{"compound": "tungsten molybdenum sulfide W3MoS8", "space_group": "P-6m2", "system": "+2.4% isotropic strain within the (0001) plane", "method": "PBE+D3(BJ)", "CBM effective mass [m_0]": 0.61}
{"compound": "lithium manganese chloride Li2MnCl4", "space_group": "Fmmm", "system": "+3% (001) biaxial strain, out-of-plane dimension fixed", "method": "GGA-PBEsol", "remark": "doubtful", "mh* (harmonic average over directions) [m_0]": 3.266}
{"compound": "rhombohedral BiFeO3", "space_group": "R3c", "system": "-4.5% biaxial strain in the (0001) plane, other dimensions held", "method": "GGA-PBE", "remark": "not the ground state", "⟨dNN⟩ [Å]": 2.018, "distance from bismuth to the closest atom in its first coordination shell [Å]": 2.386, "d_max from Bi to its first coordination shell [Å]": 2.407}
{"compound": "scandium titanium carbide ScTiC2", "space_group": "R-3m", "system": "-1% [0001] uniaxial strain", "method": "GGA-PBE", "electronic density of states near the Fermi level (within about 0.2 eV) [states/eV per atom]": 0.452, "average Fermi velocity [10⁵ m/s]": 5.520, "total energy per atom referenced to zero strain [meV per atom]": 0.922, "tension-positive uniaxial stress [GPa]": -2.522}
{"compound": "Ba2SrPbHf4O12", "space_group": "I4/mmm", "system": "-0.8% [100] uniaxial strain", "method": "GGA-PBE", "theoretical band gap [eV]": 3.74}
{"compound": "niobium tantalum nitride NbTaN2", "space_group": "P-3m1", "method": "r²SCAN", "formation energy [eV/atom]": -1.11}
{"compound": "double perovskite Nd2NiRuO6", "method": "PBE+U", "formation energy [eV/atom]": -2.61}
{"compound": "Na2WO4", "space_group": "Fd-3m", "method": "GGA-PBEsol", "volume [Å3/atom]": 13.6, "measured": "volume = 13.59 Å³/atom (298 K, diffraction)"}
{"compound": "Ga2PAs", "space_group": "P3m1", "method": "PBE+D3", "volume [Å3/atom]": 22.2}
{"compound": "magnesium tin nitride MgSnN2", "space_group": "P3m1", "system": "-3% isotropic strain within the (0001) plane", "method": "MACE-MPA-0+D3(BJ) (machine-learned potential)", "remark": "without LO-TO splitting", "ω_max(Γ) [cm^-1]": 669}
{"compound": "intermetallic BaIrAgIn2", "space_group": "I4mm", "method": "GGA-PBEsol", "formation energy [eV/atom]": -0.22}
{"compound": "lead gallium niobium oxide Pb2GaNbO6", "space_group": "Amm2", "method": "MACE-MPA-0 (machine-learned potential)", "remark": "without LO-TO splitting", "ω_max(Γ) [cm^-1]": 658}
{"compound": "Ga2TeSe", "space_group": "P-3m1", "system": "+1.2% isotropic strain within the (0001) plane", "method": "PBEsol+D3(BJ)", "volume [Å3/atom]": 26.6}
{"compound": "indium vanadium oxide InVO3", "space_group": "Pnma", "method": "PET-OMat-S (machine-learned potential)", "arithmetic mean of the Voigt and Reuss shear moduli [GPa]": 58.64, "Young's modulus E in the Hill approximation [GPa]": 158.3, "ν (Hill average)": 0.349, "longitudinal wave speed cL in a polycrystal [km s⁻¹]": 6.380, "polycrystalline transverse sound velocity [km s⁻¹]": 3.070, "θD from the mean sound velocity [K]": 456.4}
{"compound": "Zn3CTe", "space_group": "P3m1", "method": "GGA-PBEsol", "electronic density of states near the Fermi level (within about 0.2 eV) [states/eV per atom]": 0.188}
{"compound": "molybdenum rhenium telluride MoReTe4", "space_group": "P-6m2", "method": "SevenNet-0 (machine-learned potential)", "remark": "doubtful: it includes the strain energy of another functional's geometry", "formation energy [eV/atom]": -0.14}